Simulation summary

| crystal | space group | case | theory | remark | cell volume per atom [A^3/atom] | experimental value |
|---|---|---|---|---|---|---|
| Fe3Pd3Mn2 | Pmmm | +0.8% biaxial strain in the (001) plane | PET-OMat-S (machine-learned potential) | not the ground state | 14.1 | - |
| SiO2 | P6322 | - | non-SCC DFTB (tight binding) | - | 14.7 | SiO2 (P3221): volume = 12.56 Å³/atom (diffraction) |
| Ta3CrAl2C2 | P3m1 | +1% biaxial strain in the (0001) plane | DFT-LDA | - | 13.3 | - |
| Pb2CdSnTe4 | R3m | uniaxial strain ε = -1% along [0001] | r2SCAN meta-GGA | - | 32.4 | - |
| Co4Ga | I4/m | -2.4% (001) biaxial strain | GGA-PBEsol | - | 10.6 | - |
| In2Al6Sb5As3 | P3m1 | -1.5% biaxial strain in the (0001) plane | GGA-PBEsol | - | 27.5 | - |
| Li2HgSiSSe3 | Cm | ordered Cm structure with 50% unlike-atom pairs | PET-OMat-S (machine-learned potential) | - | 24.2 | - |
| C6H8N2O4S | P21/m | - | HSE06+D3 | - | 10.3 | - |